r2SCAN predicts that Cs2TiBr5I (I4mm) (+0.5% biaxial strain in the (110) plane) (remark: without LO-TO splitting) has a highest zone-center phonon frequency of 254 cm⁻¹.
r2SCAN predicts that In6N2P3As (P3m1) (remark: without LO-TO splitting) has a highest zone-center phonon frequency of 528 cm⁻¹.
PBEsol predicts that 10H-CSi (#156) (+0.5% uniaxial strain parallel to [0001]) (remark: without LO-TO splitting) has a highest zone-center phonon frequency of 934 cm⁻¹. In experiments on unstrained CSi (3-layer polytype, F-43m), the highest zone-centre phonon is 795 cm⁻¹ (Raman).
MACE-MPA-0 (machine-learned potential) gives Mg5CdPt4Au2 (I4/mmm) (at 15 GPa) (remark: without LO-TO splitting) a highest zone-center phonon frequency of 354 cm⁻¹.
PET-OMAD-S (machine-learned potential) predicts that tetragonal Ru2V3W (#123) (remark: without LO-TO splitting) has a highest zone-center phonon frequency of 304 cm⁻¹.
HISS gives orthorhombic As2La3Te (#71) (remark: without LO-TO splitting) a highest zone-center phonon frequency of 176 cm⁻¹.
MACE-MPA-0 (machine-learned potential) predicts that rhombohedral F6PbZn (#148) (remark: without LO-TO splitting) has a highest zone-center phonon frequency of 499 cm⁻¹.
SevenNet-0 (machine-learned potential) gives rhombohedral ordered PbSe0.8Te0.2 (#166) (+2% biaxial strain parallel to (0001), zero out-of-plane strain) (remark: without LO-TO splitting) a highest zone-center phonon frequency of 130 cm⁻¹.
SevenNet-0+D3(BJ) (machine-learned potential) gives orthorhombic H2IRb (#59) (remark: doubtful: it relaxed to a cell whose proportions differ from the given one's by over 8%; without LO-TO splitting) a highest zone-center phonon frequency of 4156 cm⁻¹.
HSE06 predicts that rhombohedral BaF6Si (#166) (+1% uniaxial strain parallel to [0001]) (remark: without LO-TO splitting) has a highest zone-center phonon frequency of 718 cm⁻¹.
GAM gives rhombohedral Pb4S4SeSn (#166) (biaxially strained by -2% in the (0001) plane) (remark: without LO-TO splitting) a highest zone-center phonon frequency of 222 cm⁻¹.
HSE06 gives orthorhombic O2Sr (#63) (lattice parameters set to CaO2 values) (remark: without LO-TO splitting) a highest zone-center phonon frequency of 988 cm⁻¹. Experiment gives unstrained O2Sr (I4/mmm) a highest zone-centre phonon of 865 cm⁻¹ (powder, Raman).
SevenNet-0 (machine-learned potential) predicts that monoclinic Co2Fe (#15) (+1.2% uniaxial strain parallel to [010]) (remark: without LO-TO splitting) has a highest zone-center phonon frequency of 243 cm⁻¹.
r2SCAN predicts that tetragonal AuK5O2Te (#123) (remark: without LO-TO splitting) has a highest zone-center phonon frequency of 594 cm⁻¹.
MACE-MPA-0 (machine-learned potential) gives tetragonal AuNiRu4 (#123) (remark: without LO-TO splitting) a highest zone-center phonon frequency of 205 cm⁻¹.
HSEsol predicts that CrB-type ScSi (#63) (at a pressure of 2.5 GPa) (remark: without LO-TO splitting) has a highest zone-center phonon frequency of 424 cm⁻¹.
PBEsol predicts that Sn2Pb2S3Se (Cm) (remark: without LO-TO splitting) has a highest zone-center phonon frequency of 216 cm⁻¹.
PBEsol predicts that In5P4Sb (R3m) (remark: without LO-TO splitting) has a highest zone-center phonon frequency of 318 cm⁻¹.
PBEsol gives rhombohedral MgOSc2 (#166) (remark: without LO-TO splitting) a highest zone-center phonon frequency of 440 cm⁻¹.
PET-OMat-S (machine-learned potential) predicts that rhombohedral ordered Cd0.75Mg0.25S0.5Se0.5 (#160) (remark: without LO-TO splitting) has a highest zone-center phonon frequency of 344 cm⁻¹.
HSE06 gives monoclinic Ba2H8PdPt (#12) (remark: without LO-TO splitting) a highest zone-center phonon frequency of 2129 cm⁻¹.
HSE06 predicts that tetragonal SiTaTi (#129) (remark: without LO-TO splitting) has a highest zone-center phonon frequency of 398 cm⁻¹.
vdW-DF2 gives orthorhombic Mg3SeTe2 (#71) (remark: without LO-TO splitting) a highest zone-center phonon frequency of 200 cm⁻¹.
SevenNet-l3i5+D3(BJ) (machine-learned potential) predicts that monoclinic CaClI (#12) (-3% uniaxial strain parallel to [001]) (remark: without LO-TO splitting) has a highest zone-center phonon frequency of 236 cm⁻¹.